Calculated properties

r²SCAN gives γ-CuTi-type AgTi (+1.6% uniaxial strain parallel to [110]) an average volume per atom of 17 Å^3/atom. Measurements on unstrained AgTi (P4/mmm) find a volume of 17.17 Å³/atom (diffraction).
r²SCAN predicts that tetragonal Ba2O6SnTa (P4/mmm, no. 123) (+0.75% uniaxial strain parallel to [110]) has an a-axis length of 4.163 Å, a c of 8.404 Å, a theoretical density of 7.644 g/cm^3, a mean nearest-neighbor separation of 2.214 Å, a smallest first-neighbour distance of tin of 2.081 Å and a longest Sn–X distance (X = first-shell neighbor) of 2.247 Å.
r²SCAN predicts that TiCr2SiC4 (P3m1) has a mean density of states in a window of roughly ±0.2 eV centred on EF of 0.337 states/eV per atom.
r²SCAN gives trigonal LiSScTe (P3m1, no. 156) an average volume per atom of 24 Å^3/atom.
HSEsol gives tetragonal C5Si4Sn (I-4, no. 82) a computed band gap Eg of 2.4 eV.
PBEsol gives trigonal BaLi2O2 (P-3m1, no. 164) a formation enthalpy of -2.0 eV/atom.
G0W0+BSE predicts that Sr3Ti2ZrO9 (P-3m1) (+2.4% biaxial strain in the (0001) plane, other dimensions held) has a binding energy of the lowest Q = 0 exciton of 0.580 eV, a first bright exciton energy EX of 3.714 eV and a 589 nm refractive index with excitonic contributions included of 2.255.
HSE06 predicts that orthorhombic Ga3TiV2 (Cmmm, no. 65) (-2.4% uniaxial strain parallel to [010]) (remark: without LO-TO splitting) has a highest-frequency Γ mode without LO–TO splitting of 320 cm⁻¹.
PBEsol gives rhombohedral AsBi4Ga3In2 (R3m, no. 160) a minimum optical phonon frequency ω_min at the Γ point (imaginary modes negative) of 19.52 cm⁻¹.
MACE-MPA-0 (machine-learned potential) gives hexagonal Au5Mn (P-62m, no. 189) (at 9 GPa) (remark: without LO-TO splitting) a highest-frequency Γ mode without LO–TO splitting of 172 cm⁻¹.
HSE06+D3 predicts that α-CO (at 0.5 GPa) (remark: doubtful: two programs disagree under rVV10) has an a-axis length of 5.422 Å and a (V − V0)/V0 of -9.489 %. Measurements on CO (cubic, P213) at ambient pressure find a = 5.64 Å.
OFR2 predicts that Zn4OTe2S (P-42m) has a computed band gap Eg of 0.0 eV.